{"compound": "CaSc2Zn9", "space_group": "C2/m", "system": "neutral Zn vacancy (site 1 of 4), 36-atom cell", "method": "r²SCAN", "mean radial shift ⟨Δr⟩ of the defect's first neighbours (negative if inward) [angstrom]": -0.089, "greatest distance moved by any host atom [angstrom]": 0.095}
{"compound": "ScTi3Co2Ni6", "space_group": "Cm", "method": "HSE", "calculated band gap [eV]": 0.00}
{"compound": "PbCd2STe2", "space_group": "P3m1", "system": "(11-20) facet, 7.0-Å-thick slab", "method": "HSE", "average nearest-neighbor distance ⟨dNN⟩ [angstrom]": 2.693, "geometric slab thickness excluding atomic radii [angstrom]": 4.896, "minimum nearest-neighbour distance [angstrom]": 2.504}
{"compound": "anticotunnite Li2O", "system": "(010) facet, 6.2-Å-thick slab", "method": "PBEsol+D3", "CBM depth below vacuum [eV]": 1.24}
{"compound": "Nb2W2S7Te", "space_group": "Cm", "system": "Ta substituting for Nb (6-fold site), 1 in 8", "method": "HSE12s", "DOS within ~0.4 eV of EF [states/eV per atom]": 0.379}
{"compound": "Y4CuZn2Ga", "space_group": "R-3m", "system": "(11-20) facet, 12.4-Å-thick slab", "method": "r2SCAN+SOC", "remark": "doubtful: it includes the strain energy of another functional's geometry", "surface energy per unit area [J m-2]": 1.13}
{"compound": "Y5Ni2Te", "space_group": "Fmmm", "system": "Se substituting for Te, 1 in 4", "method": "DFT-LDA", "remark": "doubtful: it includes the strain energy of another functional's geometry", "substitutional energy [eV]": -0.37}
{"compound": "MnGe", "space_group": "P2_13", "method": "HSE", "calculated band gap [eV]": 0.00, "expt.": "band gap 0 eV (a metal, no gap)"}